Formula	Symmetry	Case	Functional	Remark	Result	expt.
CaCdSi2O6	C2/c	-	DFT-LDA	-	harmonic mean of the directional hole effective masses 2.254 m0; VRH shear modulus G 46.07 GPa; VRH-averaged elastic modulus E 122.1 GPa; Poisson's ratio (Voigt–Reuss–Hill average) 0.325; polycrystalline longitudinal sound velocity 6.436 km/s	-
orthorhombic TaTi	Cmmm	lattice fixed to that of TiW	revTPSS	-	calculated Eg 0.00 eV	-
TaNbN2	C2	-3.6% uniaxial strain along [100], other dimensions held	GGA-PBE	-	mean NN distance 2.157 Å; shortest N–X distance (X in the first shell) 2.156 Å; d_max from N to its first coordination shell 2.252 Å	-
tetragonal Ta2O5	I4/mmm	under 2.5 GPa	HSE06@PBE	-	calculated Eg 3.52 eV	Ta2O5 (orthorhombic) at ambient pressure: band gap = 4.1 eV
rhombohedral Na2HCl	R-3m	biaxially strained by +1% in the (0001) plane	revTPSS	-	calculated Eg 4.49 eV	-
CSi5N8	I-4	-	PET-MAD-S 1.6 (machine-learned potential)	-	bulk modulus 280 GPa	-
Ba2ZrTiO6	Fm-3m	+2% biaxial strain in the (001) plane, other dimensions held	HSE03	-	calculated Eg 3.50 eV	unstrained Ba2ZrTiO6 (alloy, Pm-3m): band gap = 3.3 eV (diffuse reflectance)
orthorhombic ZrPbSc2O6	Pmn21	-	GGA-PBE	-	d_max from O to its first coordination shell 2.361 Å	-
cubic AlLiGe	F-43m	-	r2SCAN meta-GGA	-	Poisson's ratio (Voigt–Reuss–Hill average) 0.146; polycrystalline longitudinal sound velocity 6.469 km/s; transverse elastic wave velocity in the polycrystal 4.165 km/s; elastic Debye temperature θD 520.6 K	-
orthorhombic NbTaCN	Pmm2	biaxially strained by +2.4% in the (010) plane	GGA-PBEsol	-	d_max from N to its first coordination shell 2.321 Å; perpendicular strain ε⊥ along the (010) normal -1.290 %	-
trigonal Ga2In2Se3Te	P3m1	biaxially strained by +1% in the (0001) plane	PBE+D3(BJ)	-	elastic strain energy 1.233 meV per atom; mean in-plane stress σ∥ (positive = tensile) 0.700 GPa	-
rhombohedral NbHfSi2	R-3m	-	PET-OMat-S (machine-learned potential)	without LO-TO splitting	maximum zone-center phonon frequency (no LO-TO splitting) 365 cm^-1	-
rhombohedral GaInSbAs	R3m	-	r2SCAN meta-GGA	-	enthalpy of formation -0.22 eV/atom	-
rhombohedral Co4FeCrGe2	R-3m	biaxially strained by +1% in the (0001) plane	GGA-PBEsol	-	V/N 11.5 Å³/atom	-
PbSrHfSnO6	Pmmm	-	GGA-PBE	-	V/N 14.1 Å³/atom	-
monoclinic Cd6S5Se	Cm	biaxially strained by +3% in the (001) plane	RPBE	-	V/N 28.6 Å³/atom	-